Computed values

When Cr2F5 [C2/c] is calculated with r2SCAN meta-GGA, the largest local magnetic moment (spin contribution) is 3.037 μB. When it is measured, the ordered moment is 2.66 μB (for Cr, 2 K, neutron powder diffraction).
When CaCdBr<sub>4</sub> [P2/m, #10] is calculated with PBE+D4, the lowest zone-center optical phonon frequency (negative if imaginary) is 49.66 1/cm.
When HfPtSi [Pnma] (-3% uniaxial strain along [001]) is calculated with DFT (PBEsol), the distance from Si to its farthest first-shell neighbor is 2.825 Å and the average transverse strain is 0.934 %.
When ZrTa<sub>2</sub>WC<sub>4</sub> [Cmmm, #65] (+2% biaxial strain in the (010) plane) is calculated with DFT (PBE), the theoretical band gap is 0.00 eV.
We ran DFT (PBEsol) on Sn<sub>4</sub>GeSeTe<sub>4</sub> [R3m, #160] (on the lattice of Pb4GeSeTe4) and found that its theoretical band gap is 0.30 eV.
We ran PET-OMat-S (machine-learned potential) on V<sub>3</sub>Co<sub>4</sub>NiSi<sub>4</sub> [Pm, #6] (-2.4% biaxial strain in the (001) plane, other dimensions held) and found that its elastic strain energy is 19.47 meV atom⁻¹ and its mean in-plane stress (negative in compression) is -11.59 GPa.
When LiSbSe2 [R-3m] is calculated with SevenNet-0 (machine-learned potential) (remark: without LO-TO splitting), the ω<sub>max</sub>(Γ) is 217 1/cm.
We ran GW (G0W0@PBE) on K2AlBZrO6 [R3m] and found that its theoretical direct band gap is 5.261 eV.
When β-GaSe (+3.38% shear strain between [1-100] and [0001]) is calculated with PBE+D3(BJ) (remark: without LO-TO splitting), the ω<sub>max</sub>(Γ) is 304 1/cm. In the lab, unstrained GaSe (hexagonal layered (beta), P63/mmc) shows a highest zone-centre phonon of 306.4 cm⁻¹ (single crystal, Raman scattering).
We ran DFT-LDA on cubic SrVO<sub>3</sub> [Pm-3m, #221] (no spin) and found that its volume is 10.8 Å3/atom. Experimentally, SrVO3 (Pm-3m) has a volume of 11.35 Å³/atom (diffraction).
When monoclinic AlNbO<sub>4</sub> (+5.4% shear strain between [001] and [010]) is calculated with HSE06@PBE, the theoretical direct band gap is 5.936 eV.
When ScInO<sub>3</sub> [R3c, #161] (+1% biaxial strain in the (10-10) plane) is calculated with DFT (PBEsol), the lowest zone-center optical phonon frequency (negative if imaginary) is 136.5 1/cm.